Crystal	Space group	System	lab value	Functional	Remark	Volume [Å³ per atom]
AlNbO4	I4_1/a, tetragonal	at 5 GPa	-	r²SCAN	-	9
ZnCd3O4	P-43m	-1% biaxial strain in the (001) plane	-	PET-OMat-S+D3(BJ) (machine-learned potential)	-	15
SiO2	C2, monoclinic	-	SiO2 (P3221): volume 12.55 Å³/atom (diffraction)	Vashishta (force field)	-	17
ZrTa3C4	C2/m, monoclinic	-	-	GGA-PBEsol	-	11
Zr3Mo2VN6	P3m1, trigonal	-	-	GGA-PBEsol	-	11
WPI	P-6m2, hexagonal	-	-	PBE+D3(BJ)	-	20
Si2SSe3	C2	-	-	GGA-PBEsol	-	25
SnGe2Te3	P3m1	-	-	PET-MAD-S 1.6 (machine-learned potential)	-	30
BN	P-6m2, hexagonal	+3% biaxial strain in the (0001) plane	unstrained BN (F-43m): volume 5.91 Å³/atom (diffraction)	r2SCAN+rVV10	-	9
Sr2SnTiO6	Amm2	-	-	rigid-ion Morse (force field)	doubtful	13
GeSiC2	P3m1	+3.6% biaxial strain in the (11-20) plane	-	GGA-PBE	-	12
AuInClBr	Amm2	-	-	optB88-vdW	-	26
Pt5PdGe2Si	Amm2, orthorhombic	+1.6% biaxial strain in the (001) plane	-	MACE-MPA-0 (machine-learned potential)	-	16
Sb2B3N5	R3m, rhombohedral	-	-	GGA-PBEsol	-	9
ordered Mg0.5Zn0.5O	P3m1, trigonal	-1% uniaxial strain along [0001]	-	rigid-ion Morse (force field)	-	12
GeBiSbTe4	I-4m2, tetragonal	-	-	GGA-PBEsol	-	31
Hf2ZrCr2N5	R3m	-	-	GGA-PBEsol	-	10
KLaSn2O6	P4/mmm, tetragonal	at 5 GPa	-	GGA-PBE	-	13
FeMn2Ni	P4/mmm	-	-	r²SCAN	-	10
face-centered cubic Hf	-	-	Hf (P63/mmc): volume 22.35 Å³/atom (diffraction)	rev-vdW-DF2	-	22
LaGa2BO6	R32, rhombohedral	-	-	GGA-PBE	-	11
GeSi5N8	Pm	-1% uniaxial strain along [100]	-	GFN1-xTB (tight binding)	-	12
Zr2CoCu	Pm, monoclinic	-	-	GGA-PBEsol	-	16
Ti4CN3	Cmmm, orthorhombic	+1.2% uniaxial strain along [001]	-	GFN1-xTB (tight binding)	-	9
B5NP2As2	R3m, rhombohedral	-	-	GGA-PBE	-	12
WMoO6	Amm2	at 6 GPa	-	PET-OMat-S (machine-learned potential)	-	14
C15 ZrZn2	Fd-3m, cubic	at 7.5 GPa	ZrZn2 (Fd-3m) at ambient pressure: volume 16.86 Å³/atom (diffraction)	optB88-vdW	-	15
ordered Sn0.2Ge0.8S0.4Se0.6	R3m, rhombohedral	+2% biaxial strain in the (10-10) plane	-	r2SCAN+rVV10	-	23
ordered GeS0.25Se0.25Te0.5	C2/m, monoclinic	-	-	LDA	-	22
perovskite RbMnF3	-	-	-	AM05	-	15
Ti2MoWCN	Imm2, orthorhombic	+1.5% biaxial strain in the (001) plane	-	SevenNet-l3i5 (machine-learned potential)	-	13
CuGaSTe	I212121	-2.4% biaxial strain in the (010) plane	-	PET-OMAD-S (machine-learned potential)	-	22